First-principles data

We ran PET-MAD-S 1.6 (machine-learned potential) on BaSrTa2O6 (space group Amm2, orthorhombic) (+2.4% uniaxial strain along [100], other dimensions held) and found that its ΔE vs. the undeformed cell is 7.468 meV atom⁻¹ and its tension-positive uniaxial stress is 7.329 GPa.

When cesium thallium trichloride (CsTlCl3) (space group Fm-3m, cubic) (-1% uniaxial strain along [111]) is calculated with r2SCAN, the computed smallest direct gap is 1.810 eV.

When Al4TeSeS2 (space group P3m1, trigonal) (+3% uniaxial strain along [11-20]) is calculated with PBE+D3(BJ), the lattice parameter a is 3.734 angstrom, the lattice parameter c is 16.03 angstrom, the theoretical density is 3.190 g/cm3, the average nearest-neighbor distance is 2.437 angstrom, the shortest S–X distance (X in the first shell) is 2.360 angstrom and the longest S–neighbour distance in the first coordination sphere is 2.389 angstrom.

We ran r2SCAN on Zr2TiO6 (space group P-3m1, trigonal) (remark: doubtful: it includes the strain energy of another functional's geometry) and found that its enthalpy of formation is -3.51 eV per atom.

We ran PET-OMat-S+D3(BJ) (machine-learned potential) on Ga2TeSe (space group P-6m2) (at 3 GPa) and found that its mean atomic volume is 25.1 Å³/atom.

When La2MnHfO6 (space group P4/mmm, tetragonal) (at 1.5 GPa) is calculated with PBEsol, the mean atomic volume is 12.5 Å³/atom.

When Ca2Pd3Ge (space group R-3m, rhombohedral) is calculated with PBE, the lattice parameter a is 5.667 angstrom, the lattice parameter c is 12.41 angstrom, the theoretical density is 6.812 g/cm3 and the average nearest-neighbor distance is 2.767 angstrom. Experimentally, it has a = 5.619, c = 12.167 Å (single crystal, single-crystal X-ray diffraction).

We ran RPBE on V2WMoS8 (space group P-6m2, hexagonal) (-0.75% biaxial strain in the (0001) plane) and found that its magnetic moment is 0.13 μ_B/atom.

When sodium cobalt oxide (NaCoO2) (space group Pmmn, orthorhombic) is calculated with vdW-DF-cx, the magnetic moment is 0.48 μ_B/atom.

When Bi2Sr2CaCu2O8 (space group I4/mmm, tetragonal) is calculated with optB88-vdW, the computed E_gap is 0.00 eV.

When V2CrCo3Ga2 (space group Pn-3m) is calculated with PBE, the lattice parameter a is 5.783 angstrom.

We ran HSE06@PBE on In2GaAlS6 (space group Cm, monoclinic) and found that its computed E_gap is 1.91 eV.

When Zn2InGaO5 (space group P6_3/mmc, hexagonal) is calculated with HSE06@PBE, the computed smallest direct gap is 2.873 eV. Experimentally, it has a band gap of 3.16 eV (powder, diffuse reflectance).

We ran rev-vdW-DF2 on chromium thiophosphate (CrPS4) (space group C2/m, monoclinic) (-1.5% biaxial strain in the (001) plane) and found that its electron band mass is 1.14 m0.

When PtVSi (space group P6_3/mmc, hexagonal) (+1.5% biaxial strain in the (0001) plane) is calculated with PBEsol, the magnetic moment is 0.14 μ_B/atom.

When brookite TiO2 (space group Pbca) is calculated with SevenNet-l3i5 (machine-learned potential), the mean atomic volume is 11.0 Å³/atom. Experimentally, it has a volume of 10.72 Å³/atom (diffraction).

We ran MACE-MPA-0 (machine-learned potential) on WMoSi4 (space group P4/mmm, tetragonal) and found that its enthalpy of formation is -0.44 eV per atom.

When SRO (SrRuO3) (space group Imma, orthorhombic) (at 5 GPa) is calculated with PBE, the computed E_gap is 0.00 eV. In the lab, SrRuO3 (Pnma) at ambient pressure shows a band gap of 0 eV (a metal, no gap).

When SrMnPb2 (space group P4/nmm, tetragonal) is calculated with PET-OMat-S (machine-learned potential), the shear modulus (VRH average) is 14.29 GPa, the Hill-averaged Young's modulus is 36.77 GPa, the Voigt-Reuss-Hill Poisson ratio ν_VRH is 0.286, the polycrystalline longitudinal sound velocity is 2.535 km s⁻¹, the polycrystalline transverse sound velocity is 1.387 km s⁻¹ and the θ_D^el is 146.4 K.

We ran PBEsol on SrPbZrOsO6 (space group I-4, tetragonal) and found that its enthalpy of formation is -2.19 eV per atom.

When ScAlGaN3 (space group P3m1) is calculated with PBE, the mean atomic volume is 10.0 Å³/atom.

We ran revTPSS on IrPt3Si4 (space group I4mm, tetragonal) and found that its N(E) within ~0.2 eV of E_F is 0.159 states/eV per atom.

When tetradymite-type Sb2SeTe2 (space group R-3m) (-2% biaxial strain in the (0001) plane) is calculated with PBE+D3(BJ), the relative change in the (0001) interplanar spacing is 2.147 %.

We ran SevenNet-l3i5 (machine-learned potential) on NaInSnO4 (space group Pmc2_1, orthorhombic) and found that its mean atomic volume is 13.1 Å³/atom.

When Cs4BiNbI12 (space group R-3m, rhombohedral) is calculated with HSE06@PBE, the computed E_gap is 1.37 eV.

We ran PET-OMAD-S (machine-learned potential) on GaAl2N3 (space group I-4m2) and found that its mean atomic volume is 10.8 Å³/atom.

We ran PBEsol on a sheet of GaTe and found that its electron affinity χ is 3.82 eV.

When Sc2AlN3 (space group Immm) (+1% biaxial strain in the (001) plane, other dimensions held) is calculated with r2SCAN, the reciprocal of the direction-averaged inverse hole effective mass is 0.418 m0, the ΔE vs. the undeformed cell is 3.601 meV atom⁻¹ and the avg. in-plane stress (+ = tension) is 5.411 GPa.

We ran r²SCAN+rVV10 on AlB2-type niobium diboride and found that its bulk modulus B is 299 GPa.

We ran PBE+D3(BJ) on demicheleite-(Cl) (bismuth sulfochloride) (+1% uniaxial strain along [010]) and found that its computed E_gap is 1.73 eV. Experimentally, unstrained BiSCl (SbSI type, Pnma) has a band gap of 1.89 eV.

We ran GFN1-xTB (tight binding) on TaTi4C5 (space group R-3m) and found that its mean atomic volume is 9.4 Å³/atom.

When AgSn2 (space group P6/mmm) (at 6 GPa) is calculated with PBE, the lattice parameter a is 5.139 angstrom, the lattice parameter c is 2.978 angstrom, the theoretical density is 8.415 g/cm3, the average nearest-neighbor distance is 2.971 angstrom, the shortest Sn–X distance (X in the first shell) is 2.967 angstrom and the longest Sn–neighbour distance in the first coordination sphere is 3.320 angstrom.